Simulation summary

We ran r2SCAN meta-GGA on Al$_{3}$NiTi$_{2}$ (R$\bar{3}$m) (cell parameters taken from Hf$_{2}$NiAl$_{3}$) and found that its net magnetic moment μ is 0.41 μB per atom.

When Fe$_{2}$BeSi (Fm$\bar{3}$m) is calculated with HSE06 hybrid DFT, the net magnetic moment μ is 0.34 μB per atom.

We ran GAM on AlRh$_{2}$Fe (P4/mmm) (FM configuration) and found that its net magnetic moment μ is 1.09 μB per atom.

When InTiSc$_{2}$O$_{6}$ (R3) (at 6 GPa) is calculated with HSE06 hybrid DFT, the net magnetic moment μ is 0.10 μB per atom.

When VZrS$_{3}$Se (Pm) (+1.5% uniaxial deformation along [010]) is calculated with r2SCAN+rVV10, the net magnetic moment μ is 0.17 μB per atom.

When Fe$_{3}$Cr$_{5}$Mn$_{3}$Si$_{5}$ (R3m) (+1.5% (0001) biaxial strain) is calculated with DFT (PBEsol) (remark: doubtful), the net magnetic moment μ is 0.00 μB per atom.

We ran LDA (VWN) on PtNi (R-3m) (spins ferromagnetic) and found that its net magnetic moment μ is 0.46 μB per atom. Experimentally, Ni0.5Pt0.5 (alloy, Fm-3m) has a saturation moment per atom of 0.22 μB (average moment per atom).

We ran MGGAC on Ga$_{2}$AuRh$_{4}$Fe (P4/mmm) (cell parameters taken from FeRh$_{4}$CuGa$_{2}$) and found that its net magnetic moment μ is 0.62 μB per atom.

When V$_{2}$Ca$_{3}$O$_{7}$ (I4/mmm) is calculated with SOGGA11, the net magnetic moment μ is 0.01 μB per atom.

We ran DFT (PBEsol) on Mn$_{2}$ThSi$_{2}$ (I4/mmm) (FM configuration) and found that its net magnetic moment μ is 0.68 μB per atom.

When PbFeBa$_{2}$S$_{6}$ (P4/mmm) is calculated with r2SCAN+SOC, the net magnetic moment μ is 0.40 μB per atom.

When Cs2IrF6 (Fm-3m) is calculated with r2SCAN meta-GGA, the net magnetic moment μ is 0.11 μB per atom.

We ran DFT (PBEsol) on Mn$_{2}$ScB$_{6}$ (Immm) (AFM, alternating (110) planes) and found that its net magnetic moment μ is 0.00 μB per atom.

When Rb2CrCl2Br2 (I4/mmm) (spins alternating (001) planes) is calculated with MVS, the net magnetic moment μ is 0.00 μB per atom.

We ran BEEF-vdW on AgCuTiF$_{8}$ (P3m1) (at 8 GPa) (remark: doubtful) and found that its net magnetic moment μ is 0.02 μB per atom.

We ran HSE06 hybrid DFT on Cu$_{2}$Fe$_{3}$ (R$\bar{3}$m) (remark: not the ground state) and found that its net magnetic moment μ is 1.74 μB per atom.

We ran TM on Pd$_{4}$NiIr (Amm2) and found that its net magnetic moment μ is 0.37 μB per atom.

We ran HSE03 on Co3Pt2Cu2 (C2/m) and found that its net magnetic moment μ is 0.97 μB per atom.

We ran PBEsol+SOC on L12 Co$_{3}$Ti and found that its net magnetic moment μ is 0.62 μB per atom.

We ran HSEsol on Fe3Al (Fm-3m) (+1.5% uniaxial strain along [110], other dimensions held) and found that its net magnetic moment μ is 2.00 μB per atom. In experiments on unstrained Fe3Al (Fm-3m), the saturation moment per atom is 1.3 μB.

We ran HSE06 hybrid DFT on GdAuAl4Ge2 (R-3m) and found that its net magnetic moment μ is 0.89 μB per atom.

When Pt3Ni5 (I-4m2) is calculated with r2SCAN meta-GGA, the net magnetic moment μ is 0.65 μB per atom.

We ran DFT (PBEsol) on FeMn (Pm$\bar{3}$m) and found that its net magnetic moment μ is 1.52 μB per atom.

We ran MS0 on UPtIn (P-62m) and found that its net magnetic moment μ is 0.80 μB per atom. As measured, UPtIn (P-62m) has a saturation moment per atom of 0.0833 μB (Fe2P type, polycrystal, 4.2 K, spontaneous moment).